First-principles data

- hexagonal GeMgSeTe (P-6m2): rev-vdW-DF2 V/N 34 Å³/atom
- tetragonal BiCuSeO (P4/nmm), -3% equibiaxial strain in (110): DFT (LDA) (remark: doubtful: the gap is so narrow that the bands may be inverted) CBM effective mass 0.15 m_0
- Mn2SSe (P4mm), +1.5% biaxial strain in the (001) plane, other dimensions held: rVV10 max. atomic spin moment ms 3.447 μB, energy relative to the unstrained structure 2.414 meV atom⁻¹, mean biaxial stress (tension positive) 1.193 GPa
- cubic K2NiF6 (Fm-3m), at the lattice parameters of Rb2NiF6: DFT (PBE) static dielectric constant ε0 11
- trigonal ordered Ge0.75Si0.25 (P3m1), strained +2.25% in shear between [0001] and [11-20]: hybrid DFT (HSE06) calculated electronic band gap 0.5 eV
- trigonal ordered Ge0.125Si0.875C (P3m1), under uniaxial strain of +1.5% in the [0001] direction: GLLB-SC directionally averaged hole effective mass (harmonic mean) 0.672 m_0
- InGaAl2N4 (P-6m2), at 4 GPa: DFT (LDA) CBM effective mass 0.19 m_0
- rhombohedral Mn3FeSi4 (R3), strained +1.5% in shear between [0001] and [11-20]: SevenNet-l3i5 (machine-learned potential) energy relative to the unstrained structure 0.576 meV atom⁻¹, shear component of the stress tensor 1.076 GPa
- monoclinic ordered Sn0.5Ge0.5Se0.25Te0.75 (Pm), under uniaxial strain of -0.75% in the [100] direction: rev-vdW-DF2 V/N 29 Å³/atom
- Sn3GeTe4 (R3m), +2.4% biaxial strain in the (10-10) plane: r2SCAN+rVV10 calculated electronic band gap 0.0 eV
- NiSi (Pmmn), +1.2% biaxial strain in the (010) plane: SevenNet-0 (machine-learned potential) (remark: doubtful: it relaxed to a cell whose proportions differ from the given one's by over 8%; without LO-TO splitting) ω_max(Γ) 408 cm⁻¹ [measured: NiSi (Pnma): highest zone-centre phonon 398 cm⁻¹ (film, Raman scattering at room temperature)]
- VSnSe4, atomically thin sheet, strained -0.75% along both in-plane axes: DFT (PBE) electronic density of states near the Fermi level (within about 0.2 eV) 0.502 states/eV per atom, spin polarisation near the Fermi level 65.23 %, max. atomic spin moment ms 0.993 μB, energy relative to the unstrained structure 1.225 meV atom⁻¹, mean in-plane 2D stress (positive = tensile) -0.570 N/m
- orthorhombic ordered In0.5Al0.5P0.5As0.5 (Pmm2), under an applied pressure of 0.5 GPa: WC calculated minimum direct energy gap 1.143 eV
- Ti3ZrO8 (Pmm2): DFT (PBEsol) (remark: doubtful) directionally averaged hole effective mass (harmonic mean) 1.461 m_0
- PbI2, atomically thin sheet: PBE0@PBE VBM depth below vacuum 7.1 eV
- Pb3C2Ge (I-4m2): PET-MAD-S 1.6 (machine-learned potential) bulk modulus B 63 GPa
- rhombohedral MgAl2HfO6 (R32): SCAN calculated minimum direct energy gap 4.341 eV
- alpha-quartz SiO2, +1.5% equibiaxial strain in (11-20): DFT (PBEsol) (remark: doubtful) directionally averaged hole effective mass (harmonic mean) 3.665 m_0
- orthorhombic ZrTaTi2Si4 (Cmmm), under uniaxial strain of -0.5% in the [100] direction: DFT (PBEsol) V/N 15 Å³/atom
- monoclinic ordered In0.5Ga0.5S0.125Se0.875 (Pm): PET-MAD-S 1.6+D3(BJ) (machine-learned potential) formation energy per atom -0.7 eV per atom
- orthorhombic ordered Sn0.5Ge0.5 (Pmma), under uniaxial strain of -1.6% in the [100] direction: PET-OMAD-S (machine-learned potential) V/N 28 Å³/atom
- monoclinic ordered Sc1.5Al0.5BN3 (Cm), under an applied pressure of 5 GPa: DFT (PBE) cell parameter a 13.41 Å, b 2.914 Å, unit-cell edge length c 7.985 Å, density ρ 3.134 g/cc, average nearest-neighbor distance ⟨dNN⟩ 1.703 Å, shortest Al–X distance (X in the first shell) 1.795 Å
- orthorhombic Zr5CrN6 (Pmmm): DFT (PBEsol) formation energy per atom -1.7 eV per atom
- orthorhombic RhCu (Pmma), under uniaxial strain of +1.2% in the [010] direction: DFT (PBE) V/N 13 Å³/atom